Simulation summary

| Compound | Symmetry | Case | Theory | Remark | Result | experiment |
|---|---|---|---|---|---|---|
| Ag6Si2O7 | P2/c | - | PBEsol | - | cell volume per atom 13.1 Å³/atom | volume = 13.57 Å³/atom (diffraction) |
| MgCl2 | - | isolated sheet, -0.5% biaxial strain in its plane | PBEsol | - | effective mass of electrons 0.40 mₑ | - |
| Al2Cr3ZrC2 | P3m1 | - | PET-OMat-S (machine-learned potential) | - | Voigt–Reuss–Hill shear modulus 96.41 GPa; E_VRH 233.8 GPa; elastic stiffness coefficient c11 241.5 GPa; elastic stiffness coefficient c12 53.40 GPa; elastic stiffness coefficient c13 94.56 GPa; elastic stiffness coefficient c33 260.9 GPa | - |
| CdSrRb2As2 | P-4m2 | - | HSE06 | - | formation enthalpy -0.70 eV per atom | - |
| Ni3Mn3Ga2 | Pmmm | on the lattice of Ni3Zn3Ga2 | r2SCAN | - | electronic density of states near the Fermi level (within about 0.2 eV) 0.451 states/eV per atom; spin polarization around the Fermi energy -28.58 %; Voigt–Reuss–Hill shear modulus 69.29 GPa; E_VRH 181.2 GPa; highest spin moment of any atom 3.701 μ_B; polycrystalline Poisson's ratio ν (Hill average) 0.307 | - |
| ordered Ba0.5Sr0.5FeO3 | P4/mmm | +6.75% shear strain between [001] and [100] | r2SCAN | - | ⟨d_NN⟩ 2.074 Å; minimum first-shell distance around Ba 2.710 Å; maximum distance from Ba to its first-shell neighbors 2.881 Å | - |
| SiSe2 | P21/c | -3% uniaxial strain along [010] | HSE06 | - | maximum distance from Se to its first-shell neighbors 2.297 Å; average transverse strain 1.348 % | - |
| SnCaCl6 | R-3 | - | PET-OMat-S (machine-learned potential) | - | Voigt–Reuss–Hill shear modulus 11.00 GPa; E_VRH 26.94 GPa; elastic stiffness coefficient c11 27.52 GPa; elastic stiffness coefficient c12 4.07 GPa; elastic stiffness coefficient c13 13.38 GPa; elastic stiffness coefficient c33 37.23 GPa | - |
| Hg2Zn3MgS6 | P1 | - | PBEsol | without LO-TO splitting | highest Γ-point phonon frequency 354 cm⁻¹ | - |
| LiAu3La4 | Pmm2 | - | HSE06 | - | electronic density of states near the Fermi level (within about 0.2 eV) 0.653 states/eV per atom | - |
| RuGeO4 | Cmmm | on the lattice of RuWO4 | PBEsol | - | electronic density of states near the Fermi level (within about 0.2 eV) 0.564 states/eV per atom | - |
| SnFeLaPbO6 | Pc | - | r2SCAN | not the ground state | Debye temperature (elastic) 425.2 K | - |
| CsTaCl3 | P63/mmc | - | PBEsol+SOC | doubtful: the k-mesh, or the interpolation on it, may be too coarse | electronic density of states near the Fermi level (within about 0.2 eV) 0.076 states/eV per atom | - |
| ordered W0.5Mo0.5Te2 | Amm2 | - | r²SCAN+rVV10 | - | density 8.268 g/cm^3; ⟨d_NN⟩ 2.723 Å; length of lattice vector a 3.558 Å; lattice parameter b 14.55 Å; c lattice constant 6.131 Å; ⟨d⟩ from the Te site to its 3 NNs 2.725 Å | - |
| ordered Hf0.75Zr0.25O2 | Amm2 | +1% biaxial strain in the (001) plane | PET-MAD-S 1.6 (machine-learned potential) | - | cell volume per atom 11.3 Å³/atom | - |
| GaInPAs | P2221 | - | HSE06 | - | cell volume per atom 24.2 Å³/atom | - |
| C12H10Cl2HgN2O4 | P-1 | at 0.5 GPa | r²SCAN+D3(BJ) | doubtful | m_h* (harmonic average over directions) 1.869 mₑ | - |
| Nb2ZrSi2C5 | P3m1 | P3m1 order with 30% unlike pairs | PET-OMat-S (machine-learned potential) | - | bulk modulus B_0 171 GPa | - |
| Tm2O2Se | P-3m1 | - | PBEsol | - | cell volume per atom 16.4 Å³/atom | - |
| Hf3PO | Cmcm | - | r2SCAN | - | calculated band gap 0.00 eV | - |
| SbGa3Se4Te2 | Cm | +0.8% uniaxial strain along [100] | r2SCAN | - | length of lattice vector a 13.59 Å; lattice parameter b 3.983 Å; c lattice constant 12.96 Å; density 4.985 g/cm^3; ⟨d_NN⟩ 2.464 Å; minimum first-shell distance around Ga 2.380 Å | - |
| Fe2CaSi2 | I4/mmm | - | r2SCAN | doubtful | M_orb for the most magnetic atomic species 0.055 μ_B | - |
| WBaO4 | I41/amd | - | PBEsol | - | bulk modulus B_0 58 GPa | WBaO4 (scheelite, I41/a): bulk modulus = 57 GPa (powder x-ray diffraction under pressure) |
| SnZnNa2Se4 | I-42m | at 2 GPa | revTPSS | - | cell volume per atom 22.2 Å³/atom | - |